First-principles data

| formula | symmetry | functional | shear modulus [GPa] | Young's modulus [GPa] | Poisson ratio | density [g/cm³] | hydrostatic bulk modulus [GPa] | universal anisotropy index | observed |
|---|---|---|---|---|---|---|---|---|---|
| SrAu2Zn4 | P42/mnm | r²SCAN | 18.3 | 51.2 | 0.39 | 9.43 | 79.2 | 2.6 | - |
| monoclinic C13H14O3S2 | P2_1 | r2SCAN+rVV10 | 4.0 | 10.7 | 0.33 | 1.46 | 9.9 | 0.95 | - |
| CaIrN | P42/mmc | r²SCAN | 58.6 | 151 | 0.29 | 8.23 | 87.4 | 4.7 | - |
| monoclinic Ti2Te3Se | Pm | r2SCAN+rVV10 | 20.3 | 49.6 | 0.22 | 5.88 | 26.1 | 1.8 | - |
| tetragonal TaMo2 | I4/mmm | r²SCAN | 116 | 302 | 0.30 | 12.6 | 253 | 0.17 | - |
| Sr5Ca3 | P4/mmm | r²SCAN | 5.8 | 15.3 | 0.31 | 2.25 | 13.5 | 2.6 | - |
| cubic CuCr4VSe8 | F-43m | r²SCAN | 32.5 | 85.7 | 0.32 | 5.46 | 79.4 | 0.15 | - |
| hexagonal Zr6FeBi2 | P-62m | r²SCAN | 49.7 | 128 | 0.29 | 8.44 | 101 | 0.68 | - |
| MnV(PO4)2 | P1 | r2SCAN+U | 53.2 | 141 | 0.33 | 3.36 | 136 | 0.37 | - |
| tetragonal CaNb2Ir2 | I4/mmm | r²SCAN | 54.5 | 147 | 0.34 | 9.84 | 156 | 0.13 | - |
| trigonal MgGeWO6 | P-31c | r²SCAN | 72.5 | 186 | 0.28 | 6.47 | 130 | 0.55 | - |
| orthorhombic Mn2GeS4 | Pnma | r²SCAN | 29.8 | 76.6 | 0.29 | 3.64 | 58.9 | 0.28 | density 3.56 g/cm³ (orthorhombic, experimental) |
| tetragonal Ba3Cu2O6 | I4/mmm | r²SCAN | 48.9 | 126 | 0.29 | 6.29 | 99.5 | 0.51 | - |
| trigonal EuZn2Sb2 | P-3m1 | r2SCAN+rVV10 | 20.3 | 53.9 | 0.33 | 6.75 | 51.3 | 1.6 | - |
| AlPSe4 | I222 | r2SCAN+rVV10 | 7.1 | 18.5 | 0.30 | 3.70 | 12.1 | 13 | - |
| ThRh4B4 | P42/nmc | r²SCAN | 98.8 | 262 | 0.32 | 10.5 | 249 | 0.59 | - |
| SrCuZn | C2/m | r²SCAN | 15.6 | 41.7 | 0.33 | 5.30 | 40.5 | 1.2 | - |
| MgNiRh2 | P4/mmm | r²SCAN | 72.7 | 192 | 0.32 | 9.00 | 175 | 2.1 | - |
| hexagonal Ta2CuGa3 | P6_3/mmc | r²SCAN | 111 | 276 | 0.25 | 12 | 182 | 0.02 | - |
| Ga2Te5 | Cmc21 | r2SCAN+rVV10 | 12.5 | 31.2 | 0.24 | 5.70 | 18.6 | 1.1 | Ga2Te5 (tetragonal, I4/m): density 5.85 g/cm³ (single crystal, directly measured density) |
| monoclinic Pd4Pt3Cu2 | C2/m | r²SCAN | 62.7 | 171 | 0.36 | 14.7 | 209 | 1.0 | - |
| tetragonal Ta2WMo | P4/mmm | r²SCAN | 76.5 | 208 | 0.36 | 15.9 | 249 | 0.29 | - |
| tetragonal WRu3Ga2 | P4/mmm | r²SCAN | 93.9 | 250 | 0.33 | 12.4 | 247 | 0.61 | - |
| triclinic C24H24MnN6O8S2 | P-1 | r2SCAN+rVV10 | 11.0 | 29.1 | 0.32 | 1.80 | 19.7 | 7.5 | - |
| hexagonal Mg6IrIn2 | P-62m | r²SCAN | 30.7 | 77.3 | 0.26 | 5.07 | 53.7 | 0.14 | - |
| trigonal Mg2Rh3Ge | P-3m1 | r²SCAN | 87.6 | 223 | 0.27 | 8.47 | 165 | 0.01 | - |
| Ni2B | Fddd | r²SCAN | 107 | 285 | 0.33 | 8.31 | 277 | 0.07 | Ni2B (I4/mcm): density 7.9 g/cm³ (298 K), bulk modulus 236.8 GPa (powder, high-pressure X-ray diffraction) |
| trigonal Ba2SrSi6O12N2 | P-3 | r²SCAN | 49.8 | 124 | 0.25 | 4.01 | 78.7 | 0.65 | - |
| trigonal Rb2NbF6 | P-3m1 | r²SCAN | 15.0 | 38.5 | 0.29 | 4.15 | 30.2 | 0.21 | - |
| MgZrGaAl | Pmmm | r²SCAN | 72.2 | 172 | 0.19 | 4.89 | 92.1 | 0.05 | - |
| Li2SiF6 | P321 | r²SCAN | 31.1 | 78.1 | 0.26 | 2.99 | 52.6 | 0.17 | density 2.8 g/cm³ (hexagonal) |
| double perovskite LiBa2OsO6 | - | r²SCAN | 45.7 | 118 | 0.29 | 7.10 | 95.2 | 1.2 | - |